Calculated properties

[r2SCAN] orthorhombic Mo6NbTi (Amm2, orthorhombic): bulk modulus = 239 GPa
[r2SCAN] rhombohedral ZnZr2C (R-3m, rhombohedral): permittivity at 633 nm (ε1) = 2.3, permittivity at 633 nm (ε2) = 13
[r2SCAN] Sr3In2(PO4)4 (P21/c): elastic constant (C46) = 0.0 GPa
[r2SCAN] Heusler SnHfCo2 (Fm-3m, cubic): volume = 15.1 Å³ per atom [experimental value: volume 15.03 Å³/atom (diffraction)]
[r2SCAN] rhombohedral Gd2CCl (R-3m, rhombohedral): permittivity at 633 nm (ε1) = 5.8, permittivity at 633 nm (ε2) = 3.4
[r2SCAN+rVV10] monoclinic C4H16CaCl2N8O4 (P21/c, monoclinic): formation energy = -0.78 eV per atom
[r2SCAN] tetragonal Au2AgPt (P4/mmm, tetragonal): absorption of a small sphere in water (400 to 700 nm) = 22 μm²/μm³, absorption of a small sphere in water (700 to 1350 nm) = 4.9 μm²/μm³
[r2SCAN+rVV10 shifted to the HSE06 gap] orthorhombic AlBi3Te6 (Cmc21, orthorhombic): refractive index at 589 nm (along a) = 5.17, refractive index at 589 nm (along b) = 5.40, refractive index at 589 nm (along c) = 5.44
[r2SCAN+U] triclinic Re2Fe2Ca3O12 (P1, triclinic): energy above hull = 29 meV/atom, density = 5.83 g/cm³, formation energy with spin-orbit coupling = -2.338 eV/atom
[r2SCAN+rVV10] GeTe (R-3m): states at the Fermi level = 0.034 per eV per atom
[r2SCAN] monoclinic ScSbO4 (C2/c, monoclinic): energy above hull = 69 meV/atom, cohesive energy = 5.48 eV/atom, density = 5.69 g/cm³, formation energy with spin-orbit coupling = -2.480 eV/atom
[r2SCAN] tetragonal Sn2GaMg (P4/mmm, tetragonal): states at the Fermi level = 0.44 per eV per atom
[r2SCAN] Zr3Zn4Al2 (C2/m): resistivity times mean free path along worst axis = 26.3 ×10⁻¹⁶ Ω m²
[r2SCAN] RhGa2Al6 (P-62m): formation energy = -0.26 eV per atom
[r2SCAN] tetragonal Fe8BaAs4 (I4/m, tetragonal): log moment slope with log volume = 0.57, hydrostatic bulk modulus = 88.0 GPa
[r2SCAN] trigonal NpPtCaO6 (P-31c, trigonal): other spins edge below the valence band top = 0.03 eV, other spins edge above the conduction band bottom = 0.09 eV
[r2SCAN] rhombohedral IrCdSr3O6 (R-3c, rhombohedral): field gradient Vzz (Sr) = -3.66 ×10²¹ V/m², field gradient's asymmetry (Sr) = 0.80, quadrupole coupling size (Sr) = 27.0 MHz, highest NQR line (Sr) = 4.26 MHz, field gradient Vzz (Cd) = -10.5 ×10²¹ V/m², field gradient's asymmetry (Cd) = 0.19
[HSE06] monoclinic Ag3Br2Cl3 (Cm, monoclinic): computed band gap = 0.39 eV
[r2SCAN] Nb2V4Sn3C3 (C2/c): states at Fermi level with spin-orbit coupling = 0.52 per eV per atom
[r2SCAN] cubic VZrBa2S6 (Fm-3m, cubic): net magnetic moment = 0.10 μB per atom
[r2SCAN] Sc4Mg3Ni (P4/mmm): nearest neighbours (Sc–Ni) = 2.73 Å, nearest neighbours (Sc–Mg) = 3.18 Å
[r2SCAN] rhombohedral In2Ti2N (R-3m, rhombohedral): elastic constant (C11) = 184 GPa, elastic constant (C12) = 40.3 GPa, elastic constant (C13) = 96.9 GPa, elastic constant (C33) = 224 GPa, elastic constant (C44) = 54.7 GPa, elastic constant (C14) = 15.1 GPa
[r2SCAN] tetragonal BiNi2La5 (I4/mcm, tetragonal): computed band gap = 0.00 eV
[r2SCAN] tetragonal Er2Ge2O7 (P41212, tetragonal): volume = 12.8 Å³ per atom [experimental value: volume 12.88 Å³/atom (diffraction)]
[r2SCAN] Ti2CoRh (P4/mmm): absorption of a small sphere in water (400 to 700 nm) = 10 μm²/μm³, absorption of a small sphere in water (700 to 1350 nm) = 5.2 μm²/μm³
[r2SCAN] Au5GaAl (Imma): states at the Fermi level per eV per atom of its element (Au 5d) = 0.10, states at the Fermi level per eV per atom of its element (Ga 4s) = 0.11, states at the Fermi level per eV per atom of its element (Ga 4p) = 0.45, states at the Fermi level per eV per atom of its element (Al 3p) = 0.37
[r2SCAN] cubic InCdLa2 (Fm-3m, cubic): colour CIELAB (L*) = 81, colour CIELAB (a*) = -5, colour CIELAB (b*) = 2, colour CIELAB (C*) = 5
[r2SCAN+U] monoclinic Sr2CuSe2O6Cl2 (P21/c, monoclinic): formation energy = -1.84 eV per atom
[r2SCAN] rhombohedral CuPt2Sr4 (R-3m, rhombohedral): states at the Fermi level = 0.61 per eV per atom
[r2SCAN] rhombohedral Fe7Mn2Hf3 (R-3m, rhombohedral): states at Fermi level with spin-orbit coupling = 0.67 per eV per atom, cohesive energy with spin-orbit coupling = 4.83 eV/atom
[r2SCAN+rVV10] orthorhombic NpSr2KCl8 (Pmmm, orthorhombic): volume = 28.1 Å³ per atom
[r2SCAN] Ba3Ga4Sn4 (Immm): wavelength (dip in reflectance) = 660 nm, reflectance (dip in reflectance) = 48 %